## rhombohedral F6NaRu (R-3), +1% biaxial strain in the (0001) plane
PBEsol results
remark: doubtful: it relaxed to a cell whose proportions differ from the given one's by over 8%
net spin moment: 0.4 μ_B/atom

## trigonal HfS3Se5V3 (P3m1), on the lattice of HfSn3S3Se5
LDA results
net spin moment: 0.3 μ_B/atom

## D019 Fe3Ga (P6_3/mmc)
WC results
net spin moment: 1.6 μ_B/atom

## cubic AlIrTiW (F-43m)
LDA (VWN) results
net spin moment: 0.0 μ_B/atom

## WCu5 (R32)
PBEsol results
net spin moment: 0.1 μ_B/atom

## CdMnSe2 (Pmm2)
r²SCAN results
remark: not the ground state
net spin moment: 1.2 μ_B/atom

## cubic MnNi7 (Fm-3m)
r²SCAN results
net spin moment: 1.1 μ_B/atom

## orthorhombic CdGdGe2Ni (F222)
PBEsol results
net spin moment: 1.4 μ_B/atom

## CaNi4O8 (R-3m)
HISS results
net spin moment: 0.2 μ_B/atom

## cubic CdFeRhSc (F-43m)
r²SCAN results
net spin moment: 0.6 μ_B/atom

## cubic Eu2FeH6 (Fm-3m), +1% biaxial strain in the (001) plane
HSE06 results
net spin moment: 1.6 μ_B/atom

## NiWO4 (P2/c), +3% biaxial strain in the (100) plane, other dimensions held
vdW-DF2 results
remark: not the ground state
net spin moment: 0.3 μ_B/atom

## tetragonal Cs2F5Mo (P4/mmm)
vdW-DF2 results
remark: not the ground state
net spin moment: 0.4 μ_B/atom

## trigonal CN2Ta2Ti (P3m1), on the lattice of TiW2CN2
mBEEF results
net spin moment: 0.1 μ_B/atom

## trigonal As2EuMn2 (P-3m1)
PBEsol results
remark: not the ground state
net spin moment: 2.2 μ_B/atom

## hexagonal Cl3FrMn (P6_3/mmc)
DD-PBE0 results
remark: not the ground state
net spin moment: 1.0 μ_B/atom

## ZnRhF6 (R-3), +2.4% biaxial strain in the (0001) plane
OFR2 results
net spin moment: 0.1 μ_B/atom

## 1T-Se2V, -0.8% biaxial strain in the (0001) plane
r2SCAN+D3(BJ)+SOC results
net spin moment: 0.4 μ_B/atom

## CrRh4 (I4/m), +1% uniaxial strain along [100], other dimensions held
PBEsol results
net spin moment: 0.3 μ_B/atom

## Mn2CoGe (F-43m), +1.5% shear strain between [110] and [001]
LDA results
remark: doubtful
net spin moment: 0.8 μ_B/atom
experiment: unstrained Mn2CoGe (F-43m): saturation moment per atom 0.7475 μB (polycrystal, 5 K, SQUID)

## cubic AlCo3 (Fm-3m)
r2SCAN+SOC results
net spin moment: 1.2 μ_B/atom

## Sc5FeS6 (P-31m)
r²SCAN results
remark: not the ground state
net spin moment: 0.2 μ_B/atom

## tetragonal BCo2 (I4/mcm), -0.8% biaxial strain in the (001) plane
PBEsol results
net spin moment: 0.6 μ_B/atom
experiment: unstrained BCo2 (Al2Cu type, I4/mcm): saturation moment per atom 0.507 μB (bulk magnetic measurements)

## monoclinic FeRh10Ru (C2/m)
vdW-DF2 results
remark: not the ground state
net spin moment: 0.3 μ_B/atom

## LaMn2O6 (P-31m)
r²SCAN results
net spin moment: 0.6 μ_B/atom

## Sc3VO4Br4 (Fmm2)
r2SCAN+D3(BJ) results
net spin moment: 0.2 μ_B/atom

## FePSe (Pmn21)
LDA results
net spin moment: 0.2 μ_B/atom

## Co2Si (Fm-3m), -1% biaxial strain in the (001) plane
WC results
net spin moment: 0.1 μ_B/atom

## triclinic BrCl2Ti (P1)
r2SCAN+D3(BJ)-ATM results
net spin moment: 0.2 μ_B/atom

## cubic CoGaPtZn (F-43m)
HSE03 results
remark: not the ground state
net spin moment: 0.4 μ_B/atom

## inverse Heusler CoFe2Si, +0.75% biaxial strain in the (001) plane
HSE06 results
remark: doubtful: the run may have ended in a false, metastable or unconverged electronic or spin state
net spin moment: 1.6 μ_B/atom
experiment: unstrained CoFe2Si (inverse Heusler Xa (Hg2CuTi type), F-43m): saturation moment per atom 1.248 μB

## cubic BiMnRu2 (Fm-3m), on the lattice of MnRu2Sb
LDA results
net spin moment: 1.0 μ_B/atom